First-principles data

DFT-PBEsol run on 10H-ZnS finished: theoretical band gap = 2.10 eV; vs expt.: ZnS (zincblende, F-43m): band gap 3.54 eV (300 K, direct)
DFT-HSE06 run on Cs2RhBr5 (P4/mmm) (remark: doubtful) finished: theoretical band gap = 0.76 eV
DFT-PBEsol run on MoP (P63/mmc), (0001)-plane biaxial strain: -1% (remark: without LO-TO splitting) finished: maximum zone-center phonon frequency (no LO-TO splitting) = 467 cm⁻¹; vs expt.: unstrained MoP (P-6m2): highest zone-centre phonon 409 cm⁻¹ (single crystal, Raman at room temperature)
AM05 run on Zr3W3Ir2 (Pmm2) finished: mean density of states in a window of roughly ±0.2 eV centred on EF = 0.702 states/eV per atom
DFT-PBEsol run on ZnFeIr2 (Fm-3m) finished: bulk modulus B = 259 GPa
DFT-PBEsol run on Co5CuAl4 (P4/mmm) finished: enthalpy of formation = -0.44 eV per atom
DFT-PBEsol run on RbTlIn2ICl3 (Pm) finished: enthalpy of formation = -1.03 eV per atom
DFT-HSE06 run on In4Al3P5As2 (R3m), +2% strain applied along the [11-20] axis finished: theoretical Eg (direct) = 1.639 eV, strain energy = 3.063 meV per atom, stress along the uniaxial loading direction (positive for tension) = 2.038 GPa
DFT-r2SCAN run on TiSn2 (Fddd) finished: mean atomic volume = 22.4 Å³ per atom
DFT-PBEsol run on Cu2GeS3 (Imm2), (001)-plane biaxial strain: +0.5% finished: mean atomic volume = 18.2 Å³ per atom
DFT-HSE06 run on PtAgRu6 (P2/m) finished: mean density of states in a window of roughly ±0.2 eV centred on EF = 0.676 states/eV per atom, Hill shear modulus = 155.5 GPa, isotropic Young's modulus in the Voigt–Reuss–Hill (VRH) scheme = 394.1 GPa, ν_VRH = 0.267, longitudinal sound velocity vl (polycrystalline) = 6.013 km/s, vt (polycrystal) = 3.391 km/s
DFT-PBEsol run on Ta3TiW2C3 (P3m1) finished: theoretical band gap = 0.00 eV
TASK run on LuZn2SbO6 (R3) finished: mh* (harmonic average over directions) = 2.821 m₀
DFT (LDA) run on C2H4N2S2 (P21/c) finished: electron effective mass m* = 1.19 m₀
rMS-RPBEl run on HfPdFeGa (F-43m) (remark: not the ground state) finished: net spin moment = 0.26 μB/atom
DFT-PBEsol run on Fe2Ni (Immm), (010)-plane biaxial strain: -1% finished: net spin moment = 1.90 μB/atom
r2SCAN-L run on MgNi2Si2 (Cmcm) (remark: doubtful: it includes the strain energy of another functional's geometry) finished: enthalpy of formation = -0.35 eV per atom
DFT-r2SCAN run on Mn3B4 (Immm), at 16 GPa finished: theoretical band gap = 0.00 eV; vs expt.: Mn3B4 (Immm) at ambient pressure: band gap 0 eV (metallic, no gap)
DFT-HSE06 run on Ga4BPAs4 (Imm2), +1% biaxial strain in the (100) plane finished: theoretical Eg (direct) = 1.030 eV, strain energy = 2.422 meV per atom, average in-plane stress (σxx + σyy)/2 (tensile > 0) = 1.905 GPa
SevenNet-0+D3(BJ) (machine-learned potential) run on Sc2CF2 (R-3m) finished: enthalpy of formation = -2.46 eV per atom
r2SCAN+rVV10 run on Ti2TaV3C4 (P-3m1), at 12 GPa finished: mean atomic volume = 10.9 Å³ per atom
PBEsol+DMFT run on PtCo5Al6 (Cmmm) finished: largest screened d-shell local moment in the paramagnetic phase = 0.320 Bohr magnetons, instantaneous d-shell moment (maximum over sites) = 1.353 Bohr magnetons, quasiparticle mass enhancement = 1.600
DFT-r2SCAN run on MoMnOsZn (F-43m) finished: net spin moment = 1.01 μB/atom
HISS run on Ag13In3 (Amm2), +2% strain applied along the [100] axis finished: theoretical band gap = 0.00 eV
PBEsol+D3(BJ) run on rock-salt NaF (Fm-3m), (001)-plane biaxial strain: +0.8% finished: theoretical band gap = 6.34 eV; vs expt.: unstrained NaF (Fm-3m): optical gap 10.71 eV
DFT-r2SCAN run on MoMn2Al5 (I4/mmm), uniaxial [100] strain of -4.5%, laterally clamped finished: mean density of states in a window of roughly ±0.2 eV centred on EF = 0.431 states/eV per atom, spin polarisation near the Fermi level = 17.12 %, largest local spin magnetic moment μ_spin = 2.656 Bohr magnetons, strain energy = 19.94 meV per atom, stress along the uniaxial loading direction (positive for tension) = -10.50 GPa
RPA@r2SCAN run on Nb4B2SnSe (P-6m2) finished: enthalpy of formation = -0.68 eV per atom
DFT-HSE06 run on Ti2CoMg (F-43m) (remark: doubtful) finished: theoretical band gap = 0.00 eV
DFT-PBEsol run on Mo4VCo5 (P4/mmm), using the Nb4VCo5 cell parameters finished: mean density of states in a window of roughly ±0.2 eV centred on EF = 0.981 states/eV per atom, spin polarisation near the Fermi level = 20.51 %
rVV10 run on C2H6O6 (P21/c), at 6 GPa (remark: doubtful) finished: mh* (harmonic average over directions) = 1.585 m₀
LDA+SOC run on Ir3Ni (P4/mmm), using the Pt3Ni cell parameters finished: mean density of states in a window of roughly ±0.2 eV centred on EF = 1.310 states/eV per atom
TPSS run on Rb2KNaCu2As2 (Pm) (remark: doubtful: it includes the strain energy of another functional's geometry) finished: enthalpy of formation = -0.27 eV per atom